Simulation summary

Nb3B4 (Immm, no. 71)
functional: HSE06 hybrid DFT
atomic volume: 10.3 Å^3/atom
experiment: volume = 10.97 Å³/atom (diffraction)

Ga3AlP3As (Pmm2, no. 25)
functional: HSE06 hybrid DFT
atomic volume: 21.0 Å^3/atom

InGaAl2B2P6 (P1, no. 1)
functional: DFT (PBEsol)
atomic volume: 17.7 Å^3/atom

Ti4NbCN4 (I4/mmm)
functional: DFT (PBEsol)
atomic volume: 9.7 Å^3/atom

Zr2PtGeSi (C2/m, no. 12)
functional: PET-OMat-S (machine-learned potential)
atomic volume: 17.7 Å^3/atom

Co2Ni2Ru3 (Cm)
functional: DFT (PBEsol)
atomic volume: 11.9 Å^3/atom

Pt5Pd (P2/m, no. 10)
functional: HSE06 hybrid DFT
atomic volume: 15.2 Å^3/atom

SrMgHfZrSb4 (P-1)
functional: DFT (PBEsol)
atomic volume: 27.1 Å^3/atom

BaIrIn2 (R3m, no. 160)
functional: DFT (PBEsol)
atomic volume: 27.5 Å^3/atom
experiment: BaIrIn2 (Cmcm): volume = 25.71 Å³/atom (diffraction)

Fe5CoPd2Pt2 (Pmm2, no. 25)
functional: DFT (PBEsol)
atomic volume: 12.9 Å^3/atom

HfZr3Ir4Sb4 (P-42m, no. 111)
functional: DFT-LDA
atomic volume: 20.9 Å^3/atom

Hf2ZrN (C2/m, no. 12)
functional: DFT (PBEsol)
atomic volume: 17.2 Å^3/atom